We ran HSE06 hybrid DFT on TcNa<sub>2</sub>O<sub>4</sub> (Fd-3m) and found that its calculated least direct gap is 1.47 eV. We ran r2SCAN meta-GGA on Ho3NiGe2 (Pnma) and found that its mean Bader charge (Ho) is 1.46 e, its mean Bader charge (Ni) is -0.97 e and its mean Bader charge (Ge) is -1.71 e. When AgGeSiP<sub>3</sub> (Cm) is calculated with r2SCAN meta-GGA, the bulk over shear modulus is 2.07, the longitudinal sound speed is 5.84 km/s, the transverse sound speed is 3.16 km/s, the mean sound speed is 3.53 km/s, the Debye temperature is 386 K and the minimum lattice thermal conductivity is 0.92 W/(m K). We ran r2SCAN meta-GGA on TiSc<sub>3</sub> (Pmm2) and found that its energy of formation is 0.08 eV/atom. When NaAgSrBr4 (Imma) is calculated with r²SCAN+rVV10 shifted to the HSE06 gap, the onset of direct absorption at 1 per μm is 4.32 eV, the calculated onset above band gap is 0.12 eV, the onset of direct absorption at 10 per μm is 5.39 eV, the direct absorption at 589 nm is 0.00 per μm and the efficiency of an ideal solar cell 0.5 μm thick by direct absorption is 0.0 %. We ran r²SCAN+rVV10 on Zr<sub>4</sub>BaTe<sub>8</sub> (R-3m) and found that its mean Bader charge (Ba) is 1.43 e, its mean Bader charge (Zr) is 1.72 e and its mean Bader charge (Te) is -1.04 e. We ran r²SCAN + SOC on AgK<sub>6</sub>Br<sub>5</sub> (C2/m) and found that its valence spin splitting is 0.00 meV, its valence spin splitting coefficient α is 0.00 eV Å, its conduction spin splitting is 0.00 meV and its conduction spin splitting coefficient α is 0.00 eV Å. When Ir<sub>3</sub>ZrSi<sub>2</sub> (C2/m) is calculated with r2SCAN meta-GGA, the resistivity times mean free path along worst axis is 50.2 ×10⁻¹⁶ Ω m². We ran r2SCAN meta-GGA on Ni<sub>6</sub>SrGe<sub>4</sub> (P-6m2) and found that its colour CIELAB (L*) is 77, its colour CIELAB (a*) is 2, its colour CIELAB (b*) is 9 and its colour CIELAB (C*) is 9. We ran r²SCAN+rVV10 shifted to the HSE06 gap on Rb3ZrS3 (C2/m) and found that its refractive index at long wavelengths is 2.21, its electronic permittivity is 4.87, its refractive index at 589 nm is 2.07, its birefringence at long wavelengths is 0.496, its birefringence at 589 nm is 0.732 and its onset of direct absorption at 1 per μm is 1.08 eV. When NbCr<sub>3</sub>Ag<sub>2</sub>S<sub>8</sub> (C2) is calculated with r2SCAN meta-GGA, the site moments (Nb) is 0.12 μB. When C<sub>3</sub>H<sub>4</sub>N<sub>4</sub> (P-1) is calculated with r²SCAN+rVV10, the mean Bader basin volume (C) is 8.0 Å³, the mean Bader basin volume (H) is 4.2 Å³ and the mean Bader basin volume (N) is 14.7 Å³. We ran HSE06 hybrid DFT on IrCoHf<sub>2</sub>Sb<sub>2</sub> (Pm) and found that its calculated least direct gap is 1.49 eV, its calculated band gap with spin-orbit coupling is 1.21 eV and its calculated least direct gap with spin-orbit coupling is 1.39 eV. We ran r2SCAN meta-GGA on Zn<sub>4</sub>Au<sub>2</sub>Ni<sub>3</sub> (C2/m) and found that its states at the Fermi level per eV per atom of its element (Ni 3d) is 0.69, its states at the Fermi level per eV per atom of its element (Au 5d) is 0.079 and its states at the Fermi level per eV per atom of its element (Zn 3d) is 0.009. When FeCrNb<sub>2</sub> (Fm-3m) is calculated with r2SCAN meta-GGA, the net moment is 0.00 μB/atom. We ran r2SCAN meta-GGA on CrScSr<sub>2</sub>AsO<sub>3</sub> (P4/nmm) and found that its electrons per atom (filled shells, Sc 3d) is 1.3, its band centre from the Fermi level (filled shells, Sc 3d) is -4.05 eV, its electrons per atom (filled shells, Cr 3d) is 5.0, its band centre from the Fermi level (filled shells, Cr 3d) is -1.85 eV, its electrons per atom (filled shells, As 4s) is 1.7 and its band centre from the Fermi level (filled shells, As 4s) is -10.87 eV. When Sb<sub>10</sub>Se<sub>3</sub> (R-3m) is calculated with r²SCAN+rVV10 (remark: metallic, and in good metals electrons carry most of the heat), the bulk over shear modulus is 1.55, the longitudinal sound speed is 3.38 km/s, the transverse sound speed is 1.99 km/s, the mean sound speed is 2.20 km/s, the Debye temperature is 213 K and the minimum lattice thermal conductivity is 0.43 W/(m K). We ran r2SCAN meta-GGA on Sn<sub>3</sub>AgRh<sub>4</sub>Sr<sub>2</sub> (P-4m2) and found that its absorption of a small sphere in water (400 to 700 nm) is 22 μm²/μm³ and its absorption of a small sphere in water (700 to 1350 nm) is 6.0 μm²/μm³. When LaAu5Ga3 (Cmcm) is calculated with r2SCAN meta-GGA, the states at the Fermi level per eV per atom of its element (La 5d) is 0.60, the states at the Fermi level per eV per atom of its element (La 4f) is 0.10, the states at the Fermi level per eV per atom of its element (Au 5d) is 0.079, the states at the Fermi level per eV per atom of its element (Ga 4s) is 0.073 and the states at the Fermi level per eV per atom of its element (Ga 4p) is 0.37. We ran HSE06 hybrid DFT on CaYInBr6 (P-31c) and found that its calculated band gap is 3.75 eV. We ran r2SCAN meta-GGA on GaPtY<sub>2</sub> (P4/mmm) and found that its field gradient Vzz (Y) is 0.80 ×10²¹ V/m², its field gradient's asymmetry (Y) is 0.00, its field gradient Vzz (Ga) is 0.85 ×10²¹ V/m², its field gradient's asymmetry (Ga) is 0.00, its quadrupole coupling size (Ga) is 3.51 MHz and its highest NQR line (Ga) is 1.75 MHz. When Sc5MgPd4 (P4/mmm) is calculated with r2SCAN meta-GGA, the volume is 19.1 Å³/atom. We ran r²SCAN + SOC on Ca3As2 (R-3c) and found that its r2SCAN gap with the coupling is 1.72 eV. We ran r²SCAN+rVV10 on In<sub>2</sub>BeBr<sub>4</sub> (P2<sub>1</sub>/m) and found that its mean Bader charge (Be) is 1.68 e, its mean Bader charge (In) is 0.76 e and its mean Bader charge (Br) is -0.80 e. We ran r2SCAN meta-GGA on ScY<sub>5</sub>P<sub>6</sub> (C2/m) and found that its unscreened plasma energy of free electrons is 1.88 eV, its lowest plasmon is 16.52 eV, its sunlight absorbed by an opaque piece is 62 %, its daylight through a 10 nm film is 40 %, its width of hyperbolic range is 0.00 eV and its mean interband ε2 from 800 to 2500 nm is 6.6. We ran r2SCAN meta-GGA on YAgS<sub>2</sub>O<sub>8</sub> (P2<sub>1</sub>/m) and found that its elastic constant (C44) is 10.4 GPa, its elastic constant (C55) is 18.9 GPa, its elastic constant (C66) is 9.4 GPa, its elastic constant (C15) is -0.7 GPa, its elastic constant (C25) is 9.2 GPa and its elastic constant (C35) is 8.3 GPa. When Pd4CuAu3 (I4/mmm) is calculated with r2SCAN meta-GGA, the colour CIELAB (L*) is 81, the colour CIELAB (a*) is 1, the colour CIELAB (b*) is 6 and the colour CIELAB (C*) is 6. As measured, C2H6N10 (P-1) has a volume of 9.70 Å³/atom (150 K, diffraction). When C2H6N10 (P-1) is calculated with r²SCAN+rVV10, the volume is 9.2 Å³/atom. We ran r²SCAN+rVV10 on SnAg<sub>2</sub>Te<sub>2</sub>Se (Cmc2<sub>1</sub>) and found that its mean electron mass is 0.07 m_e. We ran r2SCAN meta-GGA on Zr<sub>6</sub>GeBi<sub>2</sub> (P-62m) and found that its energy of formation is -0.59 eV/atom. We ran r²SCAN+rVV10 on GaLaPo<sub>2</sub> (R-3m) and found that its electron mass (in the ab plane) is 0.41 m_e and its electron mass (along c) is 0.92 m_e. When La<sub>4</sub>P<sub>3</sub>Cl (Cmmm) is calculated with r²SCAN+rVV10, the states at the Fermi level is 0.37 per eV per atom.